Simulation summary

formula & symmetry & case & expt. & functional & remark & result \\
\hline
Sc$_3$Zr & Pm$\bar{3}$m & - & - & hybrid DFT (HSE06) & - & volume 24 Å³ per atom \\
Ru4Cu3NiP4 & P-43m & - & - & DFT (r2SCAN) & - & energy of formation -0.4 eV per atom \\
In$_5$Sn & C2/m & - & - & DFT (r2SCAN) & - & density of states within about 0.2 eV of the Fermi level 0.426 states/eV per atom; shear modulus (Hill average) 6.95 GPa; Young's modulus (Hill average) 19.71 GPa; Drude plasma energy (mean over directions) 9.402 eV; resistivity times mean free path, ρλ (mean over directions) 8.294 10⁻¹⁶ Ω m²; Poisson's ratio (Hill average) 0.419 \\
MnIrCoGe & F$\bar{4}$3m & at 3 GPa & - & DFT (PBEsol) & - & lowest optical phonon at the zone centre (negative if imaginary) 186.0 cm⁻¹ \\
Co$_4$ZrTaSi$_4$ & Cmmm & -1.6% biaxial strain in the (001) plane & - & DFT (r2SCAN) & - & density of states within about 0.2 eV of the Fermi level 0.403 states/eV per atom; energy relative to the unstrained cell 10.09 meV/atom; mean in-plane stress, positive in tension -8.024 GPa \\
Hg$_2$SiTe$_4$ & I$\bar{4}$2m & - & - & DFT (PBEsol) & - & hole mass (harmonic mean over directions) 0.151 m_e; shear modulus (Hill average) 12.64 GPa; Young's modulus (Hill average) 32.59 GPa; elastic constant C11 40.98 GPa; elastic constant C12 14.07 GPa \\
BaMgS$_2$O$_8$ & R$\bar{3}$ & - & - & DD-r2SCANH & - & calculated band gap 10.6 eV \\
Pt5Cu & P-62m & - & - & DFT (PBEsol) & - & resistivity times mean free path, ρλ (in the basal plane) 6.351 10⁻¹⁶ Ω m²; resistivity times mean free path, ρλ (along c) 6.434 10⁻¹⁶ Ω m²; Poisson's ratio (Hill average) 0.383; longitudinal speed of sound in a polycrystal 4.223 km/s; transverse speed of sound in a polycrystal 1.840 km/s; elastic Debye temperature 253.1 K \\
ZrPt$_3$S$_8$ & P$\bar{3}$m1 & - & - & rVV10 & - & elastic constant C33 37.53 GPa; elastic constant C44 19.74 GPa; Poisson's ratio (Hill average) 0.232 \\
CsKSe6At2 & R3 & - & - & DFT (PBEsol) & doubtful & mean electronic relative permittivity 6.125; long-wavelength refractive index (mean over directions) 2.475 \\
magnesium selenate & I$\bar{4}$ & - & - & hybrid DFT (HSE06) & without LO-TO splitting & top optical phonon 954 cm⁻¹ \\
CdGa2Se4 & P-42m & - & CdGa2Se4 (I-4): smallest direct gap 2.41 eV (optical absorption) & evGW0@r2SCAN & - & calculated smallest direct gap 2.302 eV \\
Rb$_2$CsTcO$_4$ & I$\bar{4}$ & - & - & DFT (PBEsol) & - & mean electron mass 1.44 electron masses \\
VPt & P4/mmm & +3% biaxial strain in the (100) plane & unstrained VPt (P4/mmm): volume 14.08 Å³/atom (diffraction) & OFR2 & - & volume 15 Å³ per atom \\
AcSCl & F$\bar{4}$3m & +1% biaxial strain in the (111) plane, other dimensions held & - & HSE12 & - & lowest optical phonon at the zone centre (negative if imaginary) 144.3 cm⁻¹ \\
BVO$_4$ & I4$_1$/amd & - & - & hybrid DFT (HSE06) & - & calculated band gap 2.4 eV \\